First-principles data

formula; space group; case; observed; functional; remark; result
Nb4MoN5; R-3m; at 20 GPa; -; DFT (PBEsol); -; volume change -5.149 %
CsCl-type RuSi; Pm-3m; -; -; PET-MAD-S 1.6 (machine-learned potential); without LO-TO splitting; top zone-centre optical mode 246 cm⁻¹
orthorhombic In3Ga; Cmmm; -; -; DFT (r2SCAN); -; "length of lattice vector a 6.301 Å; b-axis length 9.585 Å; unit-cell edge length c 3.223 Å; density ρ 7.067 g/cm3; mean NN distance 3.150 Å; d_min(In–first shell) 3.150 Å"
monoclinic Fe2CoNi; P2/m; -; -; DFT (PBE); -; ⟨dNN⟩ (Co site, 12-fold coordination) 2.521 Å
orthorhombic TiRuIr2O8; Cmm2; +1.6% uniaxial strain along [010], other dimensions held; -; DFT (PBEsol); -; electronic DOS in a window of about ±0.4 eV centered on the Fermi energy 0.493 states/eV per atom
trigonal SrAl2Si2; P-3m1; -1.5% biaxial strain in the (0001) plane; unstrained SrAl2Si2 (trigonal CaAl2Si2-type, P-3m1): a = 4.19, c = 7.429 Å (powder XRD); DFT (PBE); -; "length of lattice vector a 4.144 Å; unit-cell edge length c 7.497 Å; density ρ 2.946 g/cm3; mean NN distance 2.640 Å; d_min(Sr–first shell) 3.165 Å; maximum first-shell bond length around strontium 3.165 Å"
Al2GeSiO7; Cm; -; -; AM05; -; CBM effective mass 0.45 m_0
P5Br2; R-3m; on the lattice of P5I2; -; PBE+D3(BJ); -; "mean NN distance 2.516 Å; ⟨dNN⟩ (Br site, 3-fold coordination) 2.777 Å"
cubic MgNiO2; Fd-3m; -; -; DFT (PBE); -; magnetic moment per atom 0.5 μB/atom
trigonal CuNi2AuSn2; P-3m1; -; -; DFT (PBE); -; "density ρ 10.78 g/cm3; mean NN distance 2.639 Å; length of lattice vector a 4.487 Å; unit-cell edge length c 5.437 Å; ⟨dNN⟩ (Ni site, 11-fold coordination) 2.799 Å"
tetragonal SrBaZr2O6; P4/mmm; -; -; DFT (PBEsol); -; cell volume per atom 14 Å³ per atom
CuAlSe2; I-42d; on the lattice of CuAlS2; unstrained CuAlSe2 (chalcopyrite, I-42d): band gap = 2.71 eV; PBE+D3(BJ); -; computed band-gap energy 1.5 eV